DFT results

When KCuSc$_{2}$S$_{4}$ [Cmcm] is calculated with r²SCAN, the computed bandgap energy is 0.9 eV.

We ran r²SCAN on UCo3 [Pm-3m] and found that its E$_{form}$ is -0.1 eV/atom.

We ran PBEsol+DMFT at 600 K, paramagnetic on MnB$_{2}$O$_{4}$ [Pc] (double counting: following, kelvin: 600) and found that its PM-phase electronic gap within DMFT is 6.3 eV, its largest PM-state long-lived site magnetic moment along one axis calculated with DMFT is 4.9 μB and its largest single-axis instantaneous local moment from dynamical mean-field theory is 4.88 μB.

When RbZn$_{4}$As$_{3}$ [P4/mmm] is calculated with GGA-PBE, the net magnetic moment μ is 0.0 μB/atom.

When Rb$_{2}$KAlAs$_{2}$ [Ibam] is calculated with r²SCAN+rVV10, the net magnetic moment μ is 0.0 μB/atom.

We ran r²SCAN on Li2AuF5 [I4/mcm] and found that its density is 4.32 g cm⁻³, its decomposition energy ΔE$_{d}$ (compound minus competing phases) is 85 meV per atom and its atomisation energy per atom is 3.52 eV/atom.

We ran GGA-PBEsol on CoMnSe$_{2}$ [I$\bar{4}$2d] and found that its E$_{form}$ is -0.1 eV/atom.

We ran r²SCAN on Tl2Np2O7 [C2/m] and found that its E$_{form}$ is -2.5 eV/atom.

When SnO$_{2}$ [Cmmm] is calculated with HSE, the density is 6.36 g cm⁻³. When SnO2 (cassiterite, P42/mnm) is measured, the density is 6.95 g/cm³ (single crystal).

We ran r²SCAN+U on CeK$_3$F$_6$ [Fm$\bar{3}$m, cubic] and found that its computed minimum vertical gap between the valence and conduction bands is 1.34 eV.

We ran HSE on Si$_{2}$O$_{3}$(SO$_{4}$) [C222$_{1}$] and found that its computed bandgap energy is 7.5 eV.

When BaLaNiRuO$_{6}$ [I$\bar{4}$] is calculated with r²SCAN, the average volume per atom is 12 A^3/atom.

We ran r²SCAN+rVV10 on GdVO4 [I41/amd] and found that its average volume per atom is 14 A^3/atom. As measured, it has a volume of 13.63 Å³/atom (diffraction).

When rock-salt CeN is calculated with DFT-LDA, the net magnetic moment μ is 0.0 μB/atom.

We ran r²SCANh on Zn$_{2}$P$_{2}$S$_{6}$ [C2/m] and found that its computed bandgap energy is 3.2 eV. Experimentally, Zn2P2S6 (C2/m) has a band gap of 3.4 eV.

We ran GGA-PBE on InBr [Fm$\bar{3}$m] and found that its computed minimum vertical gap between the valence and conduction bands is 1.38 eV. In experiments on InBr (Cmcm), the smallest direct gap is 2.33 eV (2 K, polarised reflection).

We ran r²SCAN on PaAuSi [P-6m2] and found that its net magnetic moment μ is 0.0 μB/atom.

When CsHSO4·H2O [P21, monoclinic] is calculated with r²SCAN+rVV10, the net magnetic moment μ is 0.0 μB/atom.

When MnU$_2$C$_3$ [Immm, orthorhombic] is calculated with r²SCAN, the net magnetic moment μ is 0.0 μB/atom.

We ran HSEsol on RaSrI$_{4}$ [P2$_{1}$] and found that its computed bandgap energy is 4.6 eV.

We ran r²SCAN on NaCo2Se2 [P-3m1] and found that its largest site-resolved magnetic moment is 1.96 μB, its saturation magnetisation μ_0M_s is 0.00 T and its magnitude of the spin polarization at the Fermi level is 0.0 %.

We ran r²SCAN on Tb$_{2}$S$_{3}$ [R$\bar{3}$c] and found that its E$_{form}$ is -2.4 eV/atom.

We ran HSE on Li$_{2}$BeCl$_{4}$ [Fd$\bar{3}$m] and found that its computed bandgap energy is 7.1 eV.

When MgAlCrO4 [P-4m2] is calculated with r²SCAN+U, the average volume per atom is 10 A^3/atom.